Calculated properties

[HSE06@PBE] orthorhombic GeTe₄Zr (Cmc2₁): calculated band-gap energy = 0.7 eV; vs observed: band gap 0.5 eV (photoresponse onset)